[WC] Ru2NiGa (P4/mmm, no. 123): density of states N(E) averaged over approximately E_F ± 0.2 eV = 0.942 states/eV per atom, mean Fermi speed = 3.635 10⁵ m/s
[DFT (PBEsol)] CuCrO2 (Cmcm, no. 63), uniaxially strained by +1.5% along [100]: average volume per atom = 10.6 A^3/atom [experiment: unstrained CuCrO2 (R-3m): volume 10.91 Å³/atom (diffraction)]
[GW (G₀W₀@PBEsol)] tetragonal scheelite BiVO4 (I41/a), +2% biaxial strain in the (001) plane: computed energy gap = 3.55 eV
[DFT (r2SCAN)] Ca2MgSbAs (Cmc2_1, no. 36): average volume per atom = 27.2 A^3/atom
[DFT (PBEsol)] RbHgF (P4/nmm, no. 129): lowest zone-centre optic mode frequency (negative when imaginary) = 22.27 1/cm, ε_∞ (isotropic average) = 8.096, directionally averaged long-wavelength refractive index = 2.845
[SOGGA] Ba2Zn4Bi3P (C222, no. 21), (001) biaxial strain, ε = +1.5%: mean in-plane normal stress in the tension-positive convention = 1.481 GPa
[hybrid DFT (HSE06)] SrAu4P2 (R-3m, no. 166): E_f = -0.27 eV per atom
[r2SCAN0] GaS (R3m, no. 160), +3% (0001) biaxial strain, out-of-plane dimension fixed: computed smallest valence-to-conduction band gap at the same k-point = 2.992 eV [experiment: unstrained GaS (P63/mmc): smallest direct gap 2.83 eV (single crystal, 298 K, E0 reflection peak at zone centre, possibly excitonic, same for both polarizations)]
[PET-OMAD-S (machine-learned potential)] RuW3O8 (Immm, no. 71): Voigt–Reuss–Hill shear modulus = 103.3 GPa, E_VRH = 274.7 GPa, highest Gamma-point phonon wavenumber of the calculated cell = 830.8 1/cm, Poisson's ratio (Hill) = 0.329, longitudinal sound velocity v_l (polycrystalline) = 6.401 km/s, isotropic aggregate V_S = 3.232 km/s
[SCAN] TiNbP2 (R3m, no. 160): density of states N(E) averaged over approximately E_F ± 0.2 eV = 0.614 states/eV per atom, mean Fermi speed = 3.689 10⁵ m/s
[hybrid DFT (HSE06)] AgAlSe2O8 (C2/m, no. 12): E_f = -1.12 eV per atom
[HISS] MnGaGe (P4/nmm), -3.6% biaxial strain in the (100) plane (remark: doubtful): strain energy per atom = 23.48 meV per atom, mean in-plane normal stress in the tension-positive convention = -6.350 GPa